Simulation summary

PET-OMat-S (machine-learned potential) gives InGa3BSb5 (space group R3m) a lowest optical phonon at the zone centre (negative if imaginary) of 28.49 cm⁻¹.

r²SCAN predicts that Ga2AlInAs3Sb (space group Cm) has a volume of 25.6 Å³/atom.

HSE gives ZrCoGe2Si2 (space group R3m) a density of states within about 0.2 eV of the Fermi level of 0.211 states/eV per atom.

GGA-PBEsol predicts that PtNiCuAl3 (space group P3m1) (+2.4% uniaxial strain along [1-100], other dimensions held) has an electron-phonon coupling constant λ of 0.367 and an electrons' mean free path at 300 K of 13.93 nm.

DSH predicts that K3InBr4 (space group I4/mmm) (+2.4% biaxial strain in the (001) plane) has a computed smallest direct gap of 4.571 eV.

MACE-MPA-0 (machine-learned potential) gives AgCuCdSnTe4 (space group I-4) a volume of 33.1 Å³/atom.

SOGGA predicts that Zr3Zn2Sn (space group P4/mmm) has a computed band gap of 0.00 eV.

PET-OMat-S (machine-learned potential) predicts that Ta5Zr (space group Cmmm) has a bulk modulus of 156 GPa.

MACE-MPA-0 (machine-learned potential) gives Hf3CN2 (space group Immm) a volume of 11.9 Å³/atom.

r²SCAN predicts that ScIrFeGa (space group F-43m) has a density of 10.11 g/cm³, a mean distance to the nearest neighbour of 2.684 Å, a lattice constant a of 6.200 Å and a mean distance from the Fe site to its 8 nearest neighbours of 2.684 Å.

MACE-MPA-0 (machine-learned potential) gives Mo2PtAu (space group Cmmm) (remark: without LO-TO splitting) a highest zone-center phonon frequency of 194 cm-1.

GGA-PBEsol gives InGaAlP3 (space group P3m1) a transverse speed of sound in a polycrystal of 3.304 km/s and an elastic Debye temperature of 391.5 K.

PET-OMAD-S (machine-learned potential) gives MgHg4SeTe4 (space group Imm2) a formation energy of -0.31 eV/atom.

GFN1-xTB (tight binding) predicts that body-centered cubic W (+1% uniaxial strain along [111], other dimensions held) has an energy relative to the unstrained cell of 2.647 meV/atom and a uniaxial stress, positive in tension of 4.617 GPa.

HSE predicts that PtCdAgZn (space group P4mm) (on the lattice of PtAuAgZn) has a computed band gap of 0.00 eV.

r²SCAN predicts that KRbPdH2 (space group Cmcm) has a mean distance from K to its 5 nearest neighbours of 2.950 Å.

SevenNet-0 (machine-learned potential) gives ScMgAl (space group Imma) (remark: without LO-TO splitting) a highest zone-center phonon frequency of 346 cm-1.

PET-OMat-S+D3(BJ) (machine-learned potential) gives AcRhH6 (space group R-3m) (-3% biaxial strain in the (0001) plane) a mean in-plane stress, positive in tension of -4.925 GPa.

Measurements on VO2 (low-temperature phase, P21/c) find a highest zone-centre phonon of 710 cm⁻¹ (infrared-active, E perpendicular to a_m, infrared spectroscopy). r2SCAN+D3(BJ) predicts that VO2 (space group P63mc) (remark: without LO-TO splitting) has a highest zone-center phonon frequency of 653 cm-1.

PET-OMat-S (machine-learned potential) predicts that Rb3KSe2 (space group P-4m2) (remark: without LO-TO splitting) has a highest zone-center phonon frequency of 113 cm-1.

r²SCAN gives Sn7C (space group Pmm2) (+0.75% uniaxial strain along [001]) a lowest optical phonon at the zone centre (negative if imaginary) of 37.57 cm⁻¹.

SevenNet-0+D3(BJ) (machine-learned potential) gives BaHfN2 (space group I-42d) a bulk modulus of 76 GPa.

PET-OMat-S (machine-learned potential) gives GdGaAl3 (space group Fmm2) a volume of 19.9 Å³/atom.

optPBE-vdW gives Ba2HFCl2 (space group P-4m2) a volume of 23.7 Å³/atom.

r²SCAN predicts that Al5AsSb4 (space group R3m) has a formation energy of -0.31 eV/atom.

r²SCAN predicts that rocksaline MgMoN2 (remark: without LO-TO splitting) has a highest zone-center phonon frequency of 794 cm-1.

r2SCAN-L predicts that BaPtZn3 (space group I4mm) has a formation energy of -0.48 eV/atom.

GGA-PBEsol predicts that Sr4Bi2O (space group I4mm) (remark: without LO-TO splitting) has a highest zone-center phonon frequency of 270 cm-1.

r2SCAN+D3(BJ) predicts that 3R-TaS2 (space group R3m) (-2% uniaxial strain along [0001]) has a density of states within about 0.2 eV of the Fermi level of 0.747 states/eV per atom, a mean Fermi velocity of 2.702 10⁵ m/s, an energy relative to the unstrained cell of 1.361 meV/atom and a uniaxial stress, positive in tension of -1.206 GPa.

GGA-PBEsol predicts that Fe3PdO (space group Pm-3m) has a formation energy of -0.30 eV/atom.

r²SCAN predicts that Ti6PdPt (space group Pm-3) has a lowest optical phonon at the zone centre (negative if imaginary) of 124.1 cm⁻¹.

As measured, unstrained Te (crystalline tellurium (helical chains), P3121) has a highest zone-centre phonon of 144 cm⁻¹ (Raman spectroscopy). r²SCAN gives Te (space group P3121) (+1.5% shear strain between [0001] and [1-100]) (remark: without LO-TO splitting) a highest zone-center phonon frequency of 144 cm-1.